- SiSSe (space group No. 12), at 2 GPa: PET-OMat-S+D3(BJ) (machine-learned potential) (remark: without LO-TO splitting) ω_max(Γ) 571 cm-1
- W2CSe2 (space group No. 166): r2SCAN+D3(BJ)+SOC N(E) within ~0.2 eV of EF 0.327 states/eV per atom
- Rb2AuBr (space group No. 166): SevenNet-0+D3(BJ) (machine-learned potential) (remark: doubtful: it relaxed to a cell whose proportions differ from the given one's by over 8%) lowest zone-centre optic mode frequency (negative when imaginary) 48.02 cm-1
- Y4O4I3Br (space group No. 8): SevenNet-0+D3(BJ) (machine-learned potential) lowest zone-centre optic mode frequency (negative when imaginary) -43.13 cm-1
- TaNbMo10 (space group C2/m): r2SCAN+SOC (remark: doubtful: it includes the strain energy of another functional's geometry) ΔEf -0.08 eV atom⁻¹
- Ti2MnFePt4 (space group No. 65): r2SCAN+rVV10 ΔEf -0.82 eV atom⁻¹
- Al6GaN3As4 (space group No. 160): SevenNet-l3i5 (machine-learned potential) elastic stiffness constant C44 26.35 GPa, polycrystalline Poisson's ratio ν (Hill average) 0.343, empirically estimated Vickers hardness 4.353 GPa, longitudinal wave speed cL in a polycrystal 5.516 km/s, shear sound speed (polycrystalline) 2.698 km/s, Debye temperature from elastic wave velocities 349.7 K
- Ba5TeSe4 (space group No. 71): r²SCAN (remark: without LO-TO splitting) ω_max(Γ) 149 cm-1
- CsAgSnCl6 (space group P312): PET-MAD-S 1.6 (machine-learned potential) (remark: without LO-TO splitting) ω_max(Γ) 297 cm-1
- B4P2AsSb (space group No. 115): rev-vdW-DF2 lowest zone-centre optic mode frequency (negative when imaginary) 128.2 cm-1
- SrMn2As2 (space group No. 164), on the lattice of SrMn2P2: GGA-PBEsol lowest zone-centre optic mode frequency (negative when imaginary) 117.0 cm-1
- CoNi3 (space group R-3m), +0.8% biaxial strain in the (0001) plane: r2SCAN+rVV10 N(E) within ~0.2 eV of EF 1.083 states/eV per atom, average Fermi velocity 3.391 10⁵ m/s, spin polarisation in the vicinity of the Fermi level -74.19 %, maximum site-projected spin moment 1.942 μB, E_strained − E_unstrained 2.279 meV per atom, half-trace of the in-plane stress tensor (compression negative) 3.949 GPa [experiment: unstrained CoNi3 (alloy, Fm-3m): ordered moment 1.9 μB (for Co, neutron diffuse scattering)]
- Ti6C (space group No. 162), on the lattice of Ti6N: HSE06 N(E) within ~0.2 eV of EF 0.318 states/eV per atom
- Sr2CdI6 (space group P-31m), at 4.5 GPa: rVV10 atomic volume 35.7 Å³/atom
- BaPtZn2Ge (space group No. 107): PET-OMat-S (machine-learned potential) bulk elastic modulus 61 GPa
- Sc2Zr2SiGe3As4 (space group No. 42): PET-MAD-S 1.6 (machine-learned potential) polycrystalline shear modulus in the Voigt-Reuss-Hill approximation 32.39 GPa, polycrystalline Young's modulus (Hill) 86.46 GPa, highest phonon frequency at q = 0 for the cell used in the calculation 257.1 cm-1, mixing energy relative to ScZrGe2As2 and ScZrSi2As2 in the P4mm structure 2.865 meV per atom, polycrystalline Poisson's ratio ν (Hill average) 0.335, longitudinal wave speed cL in a polycrystal 4.674 km/s